Computed values

With PET-MAD-S 1.6 (machine-learned potential), we obtain for AuInSn in P2/m a volume of 23.5 Å³/atom.

Calculations on Ga2SSe2 in I41md with PET-OMat-S (machine-learned potential) yield a volume of 28.8 Å³/atom.

Calculations on Al2S4Sr in I422 with revTPSS yield a volume of 23.4 Å³/atom.

With HSE06, we obtain for CrMoTa4Ti4 in P-1 (-2.4% (001) biaxial strain) a volume of 16.2 Å³/atom.

Calculations on Sn4SSe2Te in Cmmm with LDA yield a volume of 26.1 Å³/atom.

Calculations on SrAuCuSi2 in I-4m2 with PET-OMAD-S (machine-learned potential) yield a volume of 18.1 Å³/atom.

With SOGGA, we obtain for CaF2-type CoSi2 a volume of 12.4 Å³/atom. Measurements on CoSi2 (Fm-3m) find a volume of 12.87 Å³/atom (diffraction).

With PET-OMAD-S (machine-learned potential), we obtain for MgYGaO4 in Imma a volume of 12.0 Å³/atom.

Calculations on Cu4LaPt in F-43m with r2SCAN yield a volume of 15.3 Å³/atom.

Calculations on H6OsTh in R-3m (4 GPa) with SevenNet-l3i5 (machine-learned potential) yield a volume of 8.7 Å³/atom.

With r2SCAN, we obtain for GaAlN2 in R3m (+0.5% uniaxial strain along [11-20]) a volume of 10.9 Å³/atom.

With PET-OMat-S (machine-learned potential), we obtain for Co2PbSn3 in Fmm2 (2 GPa) a volume of 18.8 Å³/atom.

With r2SCAN, we obtain for Br4Cs2Pd in I4/mmm a volume of 43.0 Å³/atom.

With r2SCAN, we obtain for CrNNb in P4/nmm (uniaxial strain ε = +1% along [001]) a volume of 11.2 Å³/atom. In experiments on unstrained CrNNb (P4/nmm), the volume is 11.36 Å³/atom (diffraction).

Calculations on Bi2F8Hg in C2/m with r2SCAN yield a volume of 15.5 Å³/atom.

Calculations on Ag2SnTe4Zn in I-4 with r2SCAN yield a volume of 32.2 Å³/atom.